Compound; Space group; Case; Functional; Remark; Result; measured
BaCaTa2O6; P4/mmm; neutral O vacancy (6-fold site), 30-atom cell; HSE06; -; average DOS within approximately ±0.4 eV of the Fermi level 0.195 states/eV per atom; -
Pt5Cu6; P1; -; BEEF-vdW; -; average DOS within approximately ±0.4 eV of the Fermi level 0.698 states/eV per atom; -
CsCl-type VRu; -; Sc atom occupying a vanadium lattice site (Sc(V)), 1 out of 16; PBEsol; -; average DOS within approximately ±0.4 eV of the Fermi level 1.473 states/eV per atom; -
ScPd5S; P4/mmm; neutral S vacancy (VS), periodic cell with 28 atoms; MS-B86bl; -; average DOS within approximately ±0.4 eV of the Fermi level 0.368 states/eV per atom; -
Cr5BSi3; P63/mcm; -; mBEEF; -; "average DOS within approximately ±0.4 eV of the Fermi level 0.581 states/eV per atom; spin polarization ratio near the Fermi energy 1.59 %; maximum atom-resolved spin moment 1.240 μB"; -
WTiO4; I4_1md; -; r2SCAN; -; average DOS within approximately ±0.4 eV of the Fermi level 0.510 states/eV per atom; -
HfZrCTe; P-3m1; neutral antisite Te on the Hf sublattice (TeHf), periodic cell with 32 atoms; HSE12; -; average DOS within approximately ±0.4 eV of the Fermi level 0.213 states/eV per atom; -
Co3Si; P6_3/mmc; Ga atom occupying a Si lattice site (GaSi), 1 out of 6; PBEsol; -; "average DOS within approximately ±0.4 eV of the Fermi level 1.364 states/eV per atom; spin polarization ratio near the Fermi energy -42.70 %; net magnetic moment of the simulation cell (spin only) 17.09 μB; maximum atom-resolved spin moment 1.049 μB"; -
La3Pt4Ga4; C2/m; Au atom occupying a Pt lattice site (AuPt) (6-fold site), 1 out of 12; PBEsol; -; average DOS within approximately ±0.4 eV of the Fermi level 0.501 states/eV per atom; -
B2 PdCu; Pm-3m; Pt substituting for Pd, 1 in 16; vdW-DF3-opt2; -; average DOS within approximately ±0.4 eV of the Fermi level 1.093 states/eV per atom; -
Nb2W2S5Se3; P1; P substituting for Se (site 1 of 3), 1 in 6; HISS+SOC; -; average DOS within approximately ±0.4 eV of the Fermi level 0.315 states/eV per atom; -
D019 Mg3Y; P63/mmc; neutral H interstitial, 24-atom cell; r2SCAN; -; average DOS within approximately ±0.4 eV of the Fermi level 0.641 states/eV per atom; -
Ba4YO5; I4; -; PBEsol; -; average DOS within approximately ±0.4 eV of the Fermi level 0.220 states/eV per atom; -
Sc2MnCo2Al; C2/m; -; mBEEF; -; "average DOS within approximately ±0.4 eV of the Fermi level 0.808 states/eV per atom; spin polarization ratio near the Fermi energy -29.27 %; maximum atom-resolved spin moment 2.971 μB"; -
NiAgIn4; P4/mmm; neutral In vacancy (VIn), periodic cell with 24 atoms; r²SCAN+rVV10; -; average DOS within approximately ±0.4 eV of the Fermi level 0.401 states/eV per atom; -
SrNi3Al2; P6/mmm; Ge atom occupying an Al lattice site (GeAl), 1 out of 12; HSE06; -; average DOS within approximately ±0.4 eV of the Fermi level 0.327 states/eV per atom; -
L11 PtCu; -; Sn atom occupying a Pt lattice site (SnPt), x_Sn = 6.25%; MS-B86bl; -; average DOS within approximately ±0.4 eV of the Fermi level 0.505 states/eV per atom; -
TiMo3STe7; Pm; neutral Te vacancy (VTe) (site 7 of 7), periodic cell with 24 atoms; BEEF-vdW; -; average DOS within approximately ±0.4 eV of the Fermi level 0.557 states/eV per atom; -
TiIrSi; Pnma; neutral antisite Ti on the Ir sublattice (TiIr), periodic cell with 24 atoms; HISS; doubtful: the average over energy may be far from the value at the Fermi level itself, and can even change the other way; average DOS within approximately ±0.4 eV of the Fermi level 0.360 states/eV per atom; -
Mo3VS6Se2; Pm; neutral Se vacancy (Vac(Se)) (next to 1 Mo and 2 V), periodic cell with 24 atoms; GFN1-xTB (tight binding); doubtful: it relaxed to a cell whose proportions differ from the given one's by over 8%; average DOS within approximately ±0.4 eV of the Fermi level 0.666 states/eV per atom; -
MgYAu2; P6_3/mmc; Pb atom occupying a Mg lattice site (PbMg), 1 out of 8; r2SCAN; -; average DOS within approximately ±0.4 eV of the Fermi level 0.492 states/eV per atom; -
paramelaconite (Cu4O3); -; -; AM05; -; "average DOS within approximately ±0.4 eV of the Fermi level 0.491 states/eV per atom; spin polarization ratio near the Fermi energy 1.35 %; maximum atom-resolved spin moment 0.107 μB"; ordered moment 0.46 μB (for Cu, on Cu²⁺, the only magnetic site, by neutron diffraction, on a natural single crystal)
Hf3Ti2In3; P6_3/mcm; Mg atom occupying an In lattice site (MgIn), x_Mg = 8.33%; r²SCAN+SOC; -; average DOS within approximately ±0.4 eV of the Fermi level 1.024 states/eV per atom; -
Ir2Ni; Pnma; neutral Ni vacancy, 24-atom cell; r2SCAN; -; average DOS within approximately ±0.4 eV of the Fermi level 1.284 states/eV per atom; -